BrO6PtRb (P312, No. 149) by r2SCAN+D3(BJ)-ATM (remark: without LO-TO splitting) => highest optical phonon frequency at Γ 686 1/cm
BiNaTe2 (R-3m, No. 166) by HSE06 hybrid DFT (remark: without LO-TO splitting) => highest optical phonon frequency at Γ 144 1/cm
CaS3 (Aea2), -1.5% biaxial strain in the (001) plane by r2SCAN meta-GGA (remark: without LO-TO splitting) => highest optical phonon frequency at Γ 494 1/cm
CeIrSi3 (I4mm, No. 107), at the lattice parameters of LuIrSi3 by SevenNet-0 (machine-learned potential) (remark: without LO-TO splitting) => highest optical phonon frequency at Γ 389 1/cm
GaScSe3TeZn (P1, No. 1) by DFT (PBEsol) (remark: without LO-TO splitting) => highest optical phonon frequency at Γ 280 1/cm
Ba2Ca2GeSe8Si (Pm, No. 6), at the lattice parameters of Ba2Ca2SiGeS8 by MACE-MPA-0 (machine-learned potential) (remark: without LO-TO splitting) => highest optical phonon frequency at Γ 448 1/cm
AlBGa3P5 (R3m, No. 160) by DFT (PBEsol) (remark: without LO-TO splitting) => highest optical phonon frequency at Γ 703 1/cm
ZnMnO3 (R-3) by r2SCAN meta-GGA (remark: without LO-TO splitting) => highest optical phonon frequency at Γ 688 1/cm
BeCdSi2As4 (I-4) by DFT (PBEsol) (remark: without LO-TO splitting) => highest optical phonon frequency at Γ 479 1/cm
MgTiRhTl (F-43m) by r2SCAN meta-GGA (remark: without LO-TO splitting) => highest optical phonon frequency at Γ 297 1/cm
zinc-blende gallium arsenide (F-43m, No. 216), shear strain of +6.75% between the [001] and [110] directions by AM05 (remark: without LO-TO splitting) => highest optical phonon frequency at Γ 274 1/cm; vs measured: unstrained GaAs (F-43m): highest zone-centre phonon = 269.1 cm⁻¹ (polycrystal, 295 K, micro-Raman)
As4Ba3P2Sr3 (P-62m, No. 189) by r2SCAN meta-GGA (remark: without LO-TO splitting) => highest optical phonon frequency at Γ 356 1/cm
BaW2S6 (C2/m) by r2SCAN meta-GGA (remark: without LO-TO splitting) => highest optical phonon frequency at Γ 423 1/cm
IrPt (P4/nmm) by DFT (PBEsol) (remark: without LO-TO splitting) => highest optical phonon frequency at Γ 210 1/cm
Br2Cl4Cs2Si (I4/mmm, No. 139) by DFT (PBEsol) (remark: without LO-TO splitting) => highest optical phonon frequency at Γ 412 1/cm
Ni3Sr2 (Immm, No. 71) by r2SCAN meta-GGA (remark: without LO-TO splitting) => highest optical phonon frequency at Γ 235 1/cm
IrNi5 (Cmmm), -2.25% biaxial strain in the (010) plane, other dimensions held by r2SCAN meta-GGA (remark: without LO-TO splitting) => highest optical phonon frequency at Γ 308 1/cm
HfO6Pb2Zr (P1, No. 1), at 6 gigapascals by r2SCAN meta-GGA (remark: without LO-TO splitting) => highest optical phonon frequency at Γ 812 1/cm
C2HgN2Se2 (P21/c) by DFT-LDA (remark: without LO-TO splitting) => highest optical phonon frequency at Γ 2152 1/cm
gamma′-Ni3Ti by DFT (PBEsol) (remark: without LO-TO splitting) => highest optical phonon frequency at Γ 280 1/cm
Sr4ZnIn (P4/mmm) by HSE12s (remark: without LO-TO splitting) => highest optical phonon frequency at Γ 113 1/cm
VPd2Au (P4/mmm) by vdW-DF3-opt1 (remark: without LO-TO splitting) => highest optical phonon frequency at Γ 277 1/cm
CdHgSe2 (I-42d) by DFT (PBEsol) (remark: without LO-TO splitting) => highest optical phonon frequency at Γ 188 1/cm
AlF6KTl2 (Fm-3m, No. 225) by r2SCAN meta-GGA (remark: without LO-TO splitting) => highest optical phonon frequency at Γ 579 1/cm